When the (11-20) surface of ZnSiN2 (P3m1) (4.6 Å film) is calculated with PBE0@PBE, the theoretical smallest direct gap is 3.236 eV.

As measured, WSSe (alloy, P63/mmc) has an optical gap of 1.77 eV (1 layer, micro-photoluminescence peak). When a sheet of WSSe (Cm) (3 layers) is calculated with LDA, the theoretical smallest direct gap is 1.450 eV.

Experimentally, bulk MgSiO3 (enstatite, Pbca) has a band gap of 8.8 eV (300 K, normal-incidence specular reflectance). When the (11-20) surface of MgSiO3 (R3c) (7.3 Å film) is calculated with PBEsol, the theoretical smallest direct gap is 3.520 eV.

Experimentally, GeSe (Pnma) has a smallest direct gap of 1.52 eV (nanostructure, 4 layers, diffuse reflectance). When a 2D form of alpha-GeSe (Pnma) (N = 3 layers) is calculated with r²SCAN+rVV10, the theoretical smallest direct gap is 1.249 eV.

Experimentally, bulk Mg1 P2 Si1 (chalcopyrite, I-42d) has a band gap of 2.34 eV (UV-vis-NIR transmittance). When a (010) slab of Mg1 P2 Si1 (Pna21) (thickness t = 12.1 Å) is calculated with HSE06, the theoretical smallest direct gap is 2.530 eV.

We ran GLLB-SC on BeCdZnSe3 (P3m1) and found that its theoretical smallest direct gap is 2.126 eV.

We ran LDA on a 2D form of Bi1 Sb1 Te3 (P2/m) (1-layer slab) and found that its theoretical smallest direct gap is 1.034 eV.

Experiment gives MgSiN2 (Pna21) a smallest direct gap of 6.35 eV (film, optical transmittance). We ran HSE06@PBE on the (110) surface of chalcopyrite MgSiN2 (I-42d) (8.2 Å film) and found that its theoretical smallest direct gap is 3.893 eV.

When Cd2SSe (P3m1) is calculated with HSE06@PBE, the theoretical smallest direct gap is 1.599 eV.

Experimentally, bulk Cu2O (Pn-3m) has a band gap of 2.16 eV. When a (111) slab of cuprite Cu2O (thickness t = 7.5 Å) is calculated with HSE03, the theoretical smallest direct gap is 1.662 eV.

Experiment gives bulk Sn3N4 (γ, spinel, Fd-3m) a band gap of 1.55 eV. We ran HSEsol on a (0001) slab of β-Sn3N4 (P63/m) (thickness t = 8.6 Å) and found that its theoretical smallest direct gap is 0.972 eV.

As measured, bulk SnSe (Pnma) has a smallest direct gap of 1.3 eV (bulk). We ran rev-vdW-DF2 on a 2D form of alpha-SnSe (Pnma) (N = 4 layers) and found that its theoretical smallest direct gap is 0.885 eV.

Experiment gives bulk ScNbO4 (monoclinic wolframite-type, P2/c) a band gap of 4.8 eV (powder, UV-vis diffuse reflectance). We ran PBE on the (100) surface of ScNbO4 (Pmn21) (6.8 Å film) and found that its theoretical smallest direct gap is 2.524 eV.

As measured, bulk Se1 Zn1 (zincblende, F-43m) has a band gap of 2.7 eV (298 K). When a (110) slab of Se1 Zn1 (thickness t = 6.1 Å) is calculated with HSE06@PBE, the theoretical smallest direct gap is 2.867 eV.

We ran PBEsol on a (110) slab of Be1 O2 Zn1 (I-42d) (thickness t = 9.0 Å) and found that its theoretical smallest direct gap is 2.870 eV.

When a (11-20) slab of Ge1 Si1 Sn2 (P3m1) (4.3 Å film with H-terminated surfaces) is calculated with LDA, the theoretical smallest direct gap is 2.539 eV.

When a (10-10) film of GaAs (about 10 Å thick) is calculated with GLLB-SC, the theoretical smallest direct gap is 1.771 eV.

We ran PBE on a (11-20) slab of Al1 As2 In2 P1 (P3m1) (thickness t = 4.2 Å) and found that its theoretical smallest direct gap is 1.865 eV.

We ran HSE06@PBE on a (10-10) slab of Ge3 Si1 (P63mc) (3.4 Å film with H-terminated surfaces) and found that its theoretical smallest direct gap is 2.553 eV.

Experimentally, bulk CdS (zincblende, F-43m) has a band gap of 2.4 eV (300 K, direct). We ran PBE+D3(BJ) on a (110) slab of zinc-blende CdS (F-43m) (thickness t = 12.6 Å) and found that its theoretical smallest direct gap is 1.461 eV.

We ran HSE06@PBE on HfSnO4 (Cmmm) and found that its theoretical smallest direct gap is 3.925 eV.

When a (010) slab of O4 Si1 Ti1 (Cmmm) (thickness t = 9.5 Å) is calculated with PBE, the theoretical smallest direct gap is 0.621 eV.

We ran revPBE+D3(BJ) on a (010) slab of Al2 As2 Ga1 P1 (Imm2) (thickness t = 6.0 Å) and found that its theoretical smallest direct gap is 0.776 eV.

We ran PBE+D3(BJ) on Cl4 Hf1 N4 Ti3 (Cmm2) and found that its theoretical smallest direct gap is 0.811 eV.

In the lab, ZrO2 (monoclinic, P21/c) shows a smallest direct gap of 5.3 eV (electron energy loss spectroscopy). When ferroelectric orthorhombic ZrO2 is calculated with HSE06@PBE, the theoretical smallest direct gap is 6.017 eV.

Experiment gives bulk Mo1 Se2 (P63/mmc) a smallest direct gap of 1.55 eV (single crystal, 300 K, A exciton transition energy, exciton binding not added, piezoreflectance). When a 2D form of Mo1 Se2 (P21/m) (N = 2 layers) is calculated with r²SCAN+D3(BJ) (remark: doubtful: the gap is so narrow that the bands may be crossed or inverted), the theoretical smallest direct gap is 0.025 eV.

In the lab, Ge2 S1 Se1 (alloy, Pnma) shows a smallest direct gap of 1.38 eV (polarised absorption and photoreflectance). We ran PBE0@PBE on Ge2 S1 Se1 (P21/m) and found that its theoretical smallest direct gap is 2.197 eV.

When SnGe2SeTe2 (P3m1) is calculated with PBEsol, the theoretical smallest direct gap is 0.535 eV.

In the lab, bulk I2 Zn1 (I41/acd) shows a band gap of 4.75 eV. We ran HSE06@PBE on a 2D form of I2 Zn1 (P42/nmc) (N = 2 layers) and found that its theoretical smallest direct gap is 3.585 eV.

We ran PBE on the (100) surface of Mg3Zn2O5 (C2/m) (17.3 Å film) and found that its theoretical smallest direct gap is 0.157 eV.

When a (100) slab of F1 Hf1 N1 (Pmn21) (thickness t = 8.3 Å) is calculated with optB88-vdW, the theoretical smallest direct gap is 2.030 eV.

We ran PBEsol on As1 Ga4 P2 Sb1 (Cm) and found that its theoretical smallest direct gap is 0.219 eV.